{"formula": "WB2", "sg": "C2/m", "xc": "SevenNet-l3i5 (machine-learned potential)", "atomic volume [Å^3/atom]": 9.3, "measured": "WB2 (P6/mmm): volume 8.03 Å³/atom (diffraction)"}